formula & symmetry & functional & result & measured \\
\hline
KLi3 & Fm-3m & PBEsol & volumetric mass density 0.778 g/cc; mean nearest-neighbour distance 3.463 Å; length of lattice vector a 7.997 Å; average bond length from K to its 8 closest atoms 3.463 Å; average bond length from Li to its 8 closest atoms 3.463 Å & - \\
Ge2N4Si & No. 11 & PBEsol & volumetric mass density 4.642 g/cc; mean nearest-neighbour distance 1.778 Å; length of lattice vector a 7.883 Å; b-axis length 3.024 Å; c-axis length 7.916 Å; cell angle beta (conventional cell) 119.6 ° & - \\
Co3Fe3Ge2LiSi2 & No. 160 & PBE & volumetric mass density 6.894 g/cc; mean nearest-neighbour distance 2.383 Å; length of lattice vector a 4.947 Å; c-axis length 18.84 Å; average bond length from Ge to its 6 closest atoms 2.450 Å; average bond length from Si to its 6 closest atoms 2.408 Å & - \\
Al4As6GaIn5P4 & No. 6 & PBEsol & volumetric mass density 4.522 g/cc; mean nearest-neighbour distance 2.451 Å; length of lattice vector a 7.089 Å; b-axis length 4.105 Å; c-axis length 16.88 Å; cell angle beta (conventional cell) 97.99 ° & - \\
Bi2S3Sb2Te3 & No. 8 & PBE+D3(BJ) & volumetric mass density 6.610 g/cc; mean nearest-neighbour distance 2.808 Å; length of lattice vector a 19.80 Å; b-axis length 4.137 Å; c-axis length 7.090 Å; cell angle beta (conventional cell) 99.31 ° & - \\
LiNaO6Ta2 & No. 146 & PBE & volumetric mass density 6.932 g/cc; mean nearest-neighbour distance 2.001 Å; length of lattice vector a 5.398 Å; c-axis length 13.89 Å; average bond length from Ta to its 3 closest atoms 1.932 Å & - \\
zinc-blende SiGe & F-43m & PBE & volumetric mass density 3.817 g/cc; mean nearest-neighbour distance 2.423 Å; average bond length from Si to its 4 closest atoms 2.423 Å; average bond length from Ge to its 4 closest atoms 2.423 Å & - \\
gamma AlTi & - & PBE & volumetric mass density 3.834 g/cc; mean nearest-neighbour distance 2.821 Å; average bond length from Al to its 12 closest atoms 2.841 Å; average bond length from Ti to its 12 closest atoms 2.841 Å & AlTi (L1_0, P4/mmm): density = 3.89 g/cm³ \\
GeHfO8Zr2 & No. 47 & PBEsol & volumetric mass density 6.528 g/cc; mean nearest-neighbour distance 2.014 Å; length of lattice vector a 3.150 Å; b-axis length 6.691 Å; c-axis length 6.778 Å; average bond length from Zr to its 6 closest atoms 2.089 Å & - \\
LaPdPt4 & No. 65 & PBEsol & volumetric mass density 15.58 g/cc; mean nearest-neighbour distance 2.748 Å; length of lattice vector a 5.370 Å; b-axis length 9.311 Å; c-axis length 4.372 Å; average bond length from Pd to its 6 closest atoms 2.687 Å & - \\
HfTiSn2O8 & P3m1 & PBE & volumetric mass density 2.877 g/cc; mean nearest-neighbour distance 1.881 Å; length of lattice vector a 6.222 Å; c-axis length 10.19 Å; average bond length from Ti to its 4 closest atoms 1.815 Å; average bond length from Sn to its 4 closest atoms 1.943 Å & - \\
AsBi4Sb3 & No. 160 & PBEsol & volumetric mass density 8.455 g/cc; mean nearest-neighbour distance 2.916 Å; length of lattice vector a 8.742 Å; c-axis length 11.36 Å; average bond length from Sb to its 6 closest atoms 3.169 Å; average bond length from As to its 6 closest atoms 3.166 Å & - \\
AlBGaInP4 & No. 6 & r2SCAN & volumetric mass density 3.749 g/cc; mean nearest-neighbour distance 2.208 Å; length of lattice vector a 7.529 Å; b-axis length 3.747 Å; c-axis length 11.49 Å; cell angle beta (conventional cell) 108.9 ° & - \\
Cr2LiNa3O8 & No. 38 & PBEsol & volumetric mass density 2.770 g/cc; mean nearest-neighbour distance 1.818 Å; length of lattice vector a 6.828 Å; b-axis length 5.940 Å; c-axis length 9.102 Å; average bond length from Na to its 4 closest atoms 2.344 Å & - \\
NaBaBi & P-62m & PBEsol & volumetric mass density 5.704 g/cc; mean nearest-neighbour distance 3.386 Å; length of lattice vector a 8.551 Å; c-axis length 5.094 Å; average bond length from Bi to its 9 closest atoms 3.469 Å & a = 8.591, c = 5.091 Å (diffraction) \\
Tl2SrPbI6 & C2/m & r2SCAN & volumetric mass density 5.657 g/cc; mean nearest-neighbour distance 3.296 Å; length of lattice vector a 15.35 Å; b-axis length 4.701 Å; c-axis length 11.92 Å; cell angle beta (conventional cell) 90.40 ° & - \\
Rb2AgInBr5Cl & I4mm & PBEsol & volumetric mass density 4.409 g/cc; mean nearest-neighbour distance 2.862 Å; length of lattice vector a 7.682 Å; c-axis length 10.57 Å; average bond length from Br to its 2 closest atoms 2.717 Å; average bond length from Cl to its 2 closest atoms 2.573 Å & - \\
Cd4SSe3 & No. 215 & PBEsol & volumetric mass density 5.455 g/cc; mean nearest-neighbour distance 2.577 Å; length of lattice vector a 6.025 Å; average bond length from Se to its 4 closest atoms 2.631 Å; average bond length from S to its 4 closest atoms 2.545 Å & - \\
Hf2SSe2Te3Zr & No. 8 & r2SCAN+D3(BJ) & volumetric mass density 6.761 g/cc; mean nearest-neighbour distance 2.678 Å; length of lattice vector a 19.89 Å; b-axis length 3.847 Å; c-axis length 6.569 Å; cell angle beta (conventional cell) 93.76 ° & - \\
Mg8Te3SSe4 & R-3m & PBEsol & volumetric mass density 4.374 g/cc; mean nearest-neighbour distance 2.769 Å; length of lattice vector a 7.920 Å; c-axis length 19.40 Å; average bond length from S to its 6 closest atoms 2.763 Å; average bond length from Te to its 6 closest atoms 2.864 Å & - \\
Al3Bi2InSb2 & No. 42 & PBE+D3(BJ) & volumetric mass density 6.650 g/cc; mean nearest-neighbour distance 2.814 Å; length of lattice vector a 8.854 Å; b-axis length 8.871 Å; c-axis length 10.90 Å; average bond length from In to its 12 closest atoms 3.428 Å & - \\
InN2Sc & No. 123 & r2SCAN & volumetric mass density 6.433 g/cc; mean nearest-neighbour distance 2.290 Å; average bond length from In to its 6 closest atoms 2.297 Å; average bond length from Sc to its 6 closest atoms 2.297 Å & - \\
NbS4Se4W3 & No. 8 & PBE+D3(BJ) & volumetric mass density 7.984 g/cc; mean nearest-neighbour distance 2.456 Å; length of lattice vector a 25.30 Å; b-axis length 3.255 Å; c-axis length 5.635 Å; cell angle beta (conventional cell) 102.6 ° & - \\
BiHf3SbW3 & No. 146 & PBE & volumetric mass density 15.20 g/cc; mean nearest-neighbour distance 2.739 Å; average bond length from Sb to its 12 closest atoms 2.997 Å; average bond length from Bi to its 12 closest atoms 3.009 Å & - \\
GeInO7ScSi & No. 1 & PBEsol & volumetric mass density 4.607 g/cc; mean nearest-neighbour distance 1.757 Å; length of lattice vector a 4.829 Å; b-axis length 5.437 Å; c-axis length 5.441 Å; average bond length from Si to its 4 closest atoms 1.642 Å & - \\
CdMgO5Zn3 & No. 8 & PBEsol & volumetric mass density 5.471 g/cc; mean nearest-neighbour distance 1.987 Å; length of lattice vector a 10.92 Å; b-axis length 3.282 Å; c-axis length 8.073 Å; cell angle beta (conventional cell) 120.0 ° & - \\
AlGa2InO6 & No. 146 & PBEsol & volumetric mass density 6.229 g/cc; mean nearest-neighbour distance 1.931 Å; length of lattice vector a 5.065 Å; c-axis length 13.58 Å; average bond length from Al to its 6 closest atoms 1.932 Å; average bond length from In to its 6 closest atoms 2.179 Å & - \\
Y3NbO7 & Cmcm & PBE & volumetric mass density 5.328 g/cc; mean nearest-neighbour distance 2.100 Å; length of lattice vector a 7.440 Å; b-axis length 10.53 Å; c-axis length 7.506 Å; average bond length from Nb to its 6 closest atoms 1.990 Å & - \\
SnSi2Ge & P3m1 & r2SCAN & volumetric mass density 4.244 g/cc; mean nearest-neighbour distance 2.469 Å; length of lattice vector a 4.080 Å; c-axis length 13.44 Å; average bond length from Ge to its 4 closest atoms 2.459 Å; average bond length from Si to its 4 closest atoms 2.507 Å & - \\
Cl4LiNa3 & No. 215 & PBE & volumetric mass density 1.625 g/cc; mean nearest-neighbour distance 2.528 Å; length of lattice vector a 6.059 Å; average bond length from Cl to its 4 closest atoms 2.628 Å & - \\
Ge2SnN4 & Cc & PBE & volumetric mass density 5.901 g/cc; mean nearest-neighbour distance 1.885 Å; length of lattice vector a 7.004 Å; b-axis length 10.16 Å; c-axis length 6.125 Å; cell angle beta (conventional cell) 124.3 ° & - \\
Pb3S2Se2Sn5Te4 & No. 1 & PBEsol & volumetric mass density 7.013 g/cc; mean nearest-neighbour distance 2.922 Å; length of lattice vector a 7.488 Å; b-axis length 8.677 Å; c-axis length 8.696 Å; average bond length from Pb to its 6 closest atoms 3.086 Å & - \\